Simulation summary

Be2SnPbPAs3 in No. 1
functional: DFT-HSE06
average volume per atom: 21.9 Å3/atom

HfMn5O6 in No. 174
functional: r2SCAN+rVV10
remark: not the ground state
average volume per atom: 11.7 Å3/atom

Cs4MgAsP in R3m
functional: DFT-r2SCAN
average volume per atom: 47.8 Å3/atom

Ca2NH in No. 227
functional: PET-OMat-S (machine-learned potential)
average volume per atom: 16.1 Å3/atom
lab value: volume = 16.28 Å³/atom (293 K, diffraction)

ZrCl2Br2 in No. 13
functional: HSE06+D3(BJ)
average volume per atom: 29.3 Å3/atom

As4SO3 in P1
functional: r2SCAN+D3(BJ)
average volume per atom: 18.7 Å3/atom

Sb2OS2 in No. 36
functional: DFT-HSE06
average volume per atom: 22.2 Å3/atom
lab value: Sb2OS2 (P-1): volume = 21.36 Å³/atom (diffraction)

LuLi2Ag3 in P-3m1
functional: SOGGA
average volume per atom: 17.5 Å3/atom

full-Heusler HfNi2Sn in Fm-3m
functional: BEEF-vdW
average volume per atom: 15.6 Å3/atom
lab value: volume = 15.19 Å³/atom (diffraction)

BaSr2Pd2Cd2 in C2/c
functional: DFT-PBEsol
remark: doubtful: it relaxed to a cell whose proportions differ from the given one's by over 8%
average volume per atom: 28.8 Å3/atom

TiV3 in No. 129
functional: PET-MAD-S 1.6 (machine-learned potential)
average volume per atom: 14.4 Å3/atom

Hf2RuRh in No. 123
functional: vdW-DF3-opt2
average volume per atom: 16.8 Å3/atom

V2Mo3Cr4 in No. 164
functional: DFT-PBEsol
average volume per atom: 12.9 Å3/atom

MnFePd3Ni3 in No. 47
functional: PET-OMat-S (machine-learned potential)
average volume per atom: 13.1 Å3/atom

HfTiMo2N2 in Imma
functional: DFT-HSE06
average volume per atom: 12.4 Å3/atom

CoNi3Al3 in No. 44
functional: DFT-r2SCAN
average volume per atom: 12.0 Å3/atom

Sr4TeSeH4 in No. 10
functional: DFT-PBEsol
remark: doubtful: it relaxed to a cell whose proportions differ from the given one's by over 8%
average volume per atom: 20.7 Å3/atom

TiAuZnGa in P-1
functional: PET-OMAD-S (machine-learned potential)
average volume per atom: 15.4 Å3/atom

Ta2Ga in No. 139
functional: N12
average volume per atom: 16.8 Å3/atom

FePt4Pd in P4/mmm
functional: MACE-MPA-0 (machine-learned potential)
average volume per atom: 15.1 Å3/atom

ordered MnRuRhSi0.25Ge0.75 in No. 215
functional: DFT-PBEsol
average volume per atom: 13.1 Å3/atom

cubic SrTiO3 in No. 221
functional: DFT (LDA)
average volume per atom: 11.5 Å3/atom
lab value: volume = 11.91 Å³/atom (diffraction)

BaSrPdAg in No. 5
functional: r2SCAN+D3(BJ)
average volume per atom: 30.4 Å3/atom

BaPbCu4O4 in No. 119
functional: MACE-MPA-0 (machine-learned potential)
average volume per atom: 16.2 Å3/atom

HfO in No. 189
functional: DFT-r2SCAN
remark: doubtful
average volume per atom: 12.4 Å3/atom

TlCl in No. 225
functional: DFT (LDA)
average volume per atom: 30.2 Å3/atom
lab value: TlCl (Pm-3m): volume = 29.68 Å³/atom (diffraction)

ordered InAs0.25Sb0.75 in No. 121
functional: MACE-MPA-0 (machine-learned potential)
average volume per atom: 34.5 Å3/atom

ZrTi2TaGe2 in No. 99
functional: DFT-r2SCAN
average volume per atom: 17.1 Å3/atom

In4SiCS2 in No. 121
functional: DFT (LDA)
average volume per atom: 23.1 Å3/atom

La6AuIn2 in No. 189
functional: r2SCAN+SOC
average volume per atom: 32.3 Å3/atom

rammelsbergite (NiAs2) in Pnnm
functional: DFT-r2SCAN
average volume per atom: 16.2 Å3/atom
lab value: volume = 16.29 Å³/atom (diffraction)

Ti2In in No. 139
functional: HISS
average volume per atom: 18.0 Å3/atom